Simulation summary

In(SH)S (No. 160) was studied in r2SCAN (remark: without LO-TO splitting), where its highest optical phonon frequency at Γ equals 2303 cm⁻¹. K2TiS3 (No. 15) was studied in r2SCAN+rVV10 (remark: without LO-TO splitting), where its highest optical phonon frequency at Γ equals 479 cm⁻¹. TlReO4 (Pnma) was studied in r2SCAN (remark: without LO-TO splitting), where its highest optical phonon frequency at Γ equals 998 cm⁻¹. LiPaP2 (No. 14) was studied in r2SCAN+rVV10 (remark: without LO-TO splitting), where its highest optical phonon frequency at Γ equals 500 cm⁻¹. Sc3Ga3Al2O12 (No. 230) was studied in PBEsol (remark: without LO-TO splitting), where its highest optical phonon frequency at Γ equals 799 cm⁻¹. Experimentally, V2O5 (Pmmn) has a highest zone-centre phonon of 992 cm⁻¹ (Raman spectroscopy). V2O5 (No. 5) was studied in r2SCAN (remark: without LO-TO splitting), where its highest optical phonon frequency at Γ equals 1044 cm⁻¹. Li3Y2Co9O18 (C2/m) was studied in r2SCAN (remark: without LO-TO splitting), where its highest optical phonon frequency at Γ equals 676 cm⁻¹. K3Au3P2 (R-3m) was studied in r2SCAN+rVV10 (remark: without LO-TO splitting), where its highest optical phonon frequency at Γ equals 348 cm⁻¹. LiCa2LuSe4 (No. 65) was studied in r2SCAN+rVV10 (remark: without LO-TO splitting), where its highest optical phonon frequency at Γ equals 264 cm⁻¹. Measurements on MoO3 (Pnma) find a highest zone-centre phonon of 994 cm⁻¹ (orthorhombic alpha, powder, micro-Raman). Within r2SCAN+rVV10, α-MoO3 (remark: without LO-TO splitting) is found to have a highest optical phonon frequency at Γ of 1058 cm⁻¹. Mg(IO3)2 (No. 4) was studied in r2SCAN (remark: without LO-TO splitting), where its highest optical phonon frequency at Γ equals 853 cm⁻¹. Experiment gives InVO4 (Cmcm) a highest zone-centre phonon of 918 cm⁻¹ (Raman). Within r2SCAN, InVO4 (No. 141) (remark: without LO-TO splitting) is found to have a highest optical phonon frequency at Γ of 927 cm⁻¹. LiAuS (No. 67) was studied in r2SCAN (remark: without LO-TO splitting), where its highest optical phonon frequency at Γ equals 373 cm⁻¹. NaTaO3 (R3m) was studied in r2SCAN (remark: without LO-TO splitting), where its highest optical phonon frequency at Γ equals 602 cm⁻¹. SrSiF6 (No. 148) was studied in r2SCAN (remark: without LO-TO splitting), where its highest optical phonon frequency at Γ equals 721 cm⁻¹. RbAlF4 (No. 123) was studied in r2SCAN+rVV10 (remark: without LO-TO splitting), where its highest optical phonon frequency at Γ equals 681 cm⁻¹. Within r2SCAN, Lu3Ge2F17 (No. 2) (remark: without LO-TO splitting) is found to have a highest optical phonon frequency at Γ of 676 cm⁻¹. Within r2SCAN, double perovskite La2MgHfO6 (remark: without LO-TO splitting) is found to have a highest optical phonon frequency at Γ of 693 cm⁻¹. Within r2SCAN, Ba3Ti3O6(BO3)2 (P31m) (remark: without LO-TO splitting) is found to have a highest optical phonon frequency at Γ of 1330 cm⁻¹. Within r2SCAN+rVV10, LiMgSb (No. 62) (remark: without LO-TO splitting) is found to have a highest optical phonon frequency at Γ of 316 cm⁻¹. Within r2SCAN, Li3VS4 (No. 121) (remark: without LO-TO splitting) is found to have a highest optical phonon frequency at Γ of 480 cm⁻¹. Na3Sb(AsF6)2F6 (No. 148) was studied in r2SCAN (remark: without LO-TO splitting), where its highest optical phonon frequency at Γ equals 742 cm⁻¹. Within r2SCAN+rVV10, Ba2ZrTiS6 (No. 87) (remark: without LO-TO splitting) is found to have a highest optical phonon frequency at Γ of 433 cm⁻¹. BeP2O6 (No. 9) was studied in r2SCAN+rVV10 (remark: without LO-TO splitting), where its highest optical phonon frequency at Γ equals 1357 cm⁻¹. Within r2SCAN+rVV10, RbLiCl2 (Cmcm) (remark: without LO-TO splitting) is found to have a highest optical phonon frequency at Γ of 392 cm⁻¹. Within r2SCAN+rVV10, Na2SrZnSb2 (No. 26) (remark: without LO-TO splitting) is found to have a highest optical phonon frequency at Γ of 205 cm⁻¹. LaTeCl (P4/nmm) was studied in r2SCAN+rVV10 (remark: without LO-TO splitting), where its highest optical phonon frequency at Γ equals 241 cm⁻¹. Cs2TiW3O12 (No. 166) was studied in HSE06 (remark: without LO-TO splitting), where its highest optical phonon frequency at Γ equals 968 cm⁻¹. BiAsTe2S (No. 156) was studied in r2SCAN+D4 (remark: without LO-TO splitting), where its highest optical phonon frequency at Γ equals 237 cm⁻¹. Within r2SCAN, α-AlF3 (No. 167) (remark: without LO-TO splitting) is found to have a highest optical phonon frequency at Γ of 700 cm⁻¹. Within r2SCAN, Hf2ON2 (Immm) (remark: without LO-TO splitting) is found to have a highest optical phonon frequency at Γ of 677 cm⁻¹. NdOBr (No. 129) was studied in r2SCAN+D4 (remark: without LO-TO splitting), where its highest optical phonon frequency at Γ equals 486 cm⁻¹.